DFT results

| formula | symmetry | system | method | remark | result | experiment |
|---|---|---|---|---|---|---|
| gallium aluminum antimonide (GaAlSb₂) | C222, No. 21 | As-on-Sb substitution, sublattice concentration 1/16 | r2SCAN | - | lattice constant b 7.642 Å; cell parameter along the c axis 7.671 Å | - |
| gold fluoride (Au₃F₈) | P2₁/c, No. 14 | O-on-F substitution (site 1 of 4), 6.25% O substitution | r2SCAN+D3(BJ) | - | lattice constant b 10.50 Å; average bond length at the dopant site (2 nearest neighbors) 1.923 Å; change in cell volume per atom -1.751 % | - |
| GeF₂ | P2₁2₁2₁, No. 19 | - | r2SCAN+rVV10 | - | lattice constant b 5.118 Å | a = 4.682, b = 5.158, c = 8.312 Å (diffraction, on the paper's own axes) |
| PdN₂O₆ | P2₁/c, No. 14 | - | r2SCAN+rVV10 | - | lattice constant b 5.926 Å; cell parameter along the c axis 8.141 Å; ρ 3.628 g/cm³; ⟨dNN⟩ 1.328 Å; β angle of the conventional unit cell 108.6 °; average interlayer distance d 4.372 Å | - |
| AgNCO | Cmcm, No. 63 | - | rVV10 | - | lattice constant b 11.04 Å; cell parameter along the c axis 5.952 Å | a = 3.88, b = 10.752, c = 5.804 Å (crystal structure redetermination, on the paper's own axes) |
| FrNbOBr4 | C2 | S substituting for O, 1 in 5 | r2SCAN | - | lattice constant b 4.367 Å; cell parameter along the c axis 8.495 Å; mean distance between the dopant and the closest atom 2.168 Å; change in cell volume per atom 3.834 % | - |
| SnBiSbTe₄ | - | Pb-on-Bi substitution in a sheet, sublattice concentration 1/4 | r2SCAN | - | lattice constant b 7.609 Å; vertical height h between the lowest and highest atoms 11.25 Å; average bond length at the dopant site (6 nearest neighbors) 3.223 Å | - |
| Hg₆S₅Te | C2, No. 5 | - | r2SCAN+D3(BJ) | doubtful: two programs disagree under rev-vdW-DF2 | lattice constant b 4.245 Å | - |
| SrHgAs₂O₇ | P-1, No. 2 | S-on-O substitution (site 3 of 7), 7.14% S substitution | HSE06 | doubtful: two programs disagree under PBEsol | lattice constant b 7.227 Å | - |
| Rh-Cu-Al compound Rh₂CuAl₃ | P2/m, No. 10 | - | r2SCAN | - | lattice constant b 2.950 Å; ρ 7.353 g/cm³; ⟨dNN⟩ 2.565 Å; average distance d_avg from Cu to the 8 nearest atoms 2.585 Å | - |
| sodium iron bromide (Na₂FeBr₄) | Cmmm, No. 65 | Cl-on-Br substitution (5-fold site), 12.5% Cl substitution | HSE06 | doubtful: the cells may be in different spin or electronic states, so their differences needn't come from the stated change | lattice constant b 11.76 Å; cell parameter along the c axis 3.963 Å | - |
| NiAu5In4 | P-1 | Ga substituting for In (next to 4 Au and 2 Ni), 1 in 12 | r2SCAN | - | lattice constant b 5.450 Å; average bond length at the dopant site (6 nearest neighbors) 2.658 Å; change in cell volume per atom -1.143 % | - |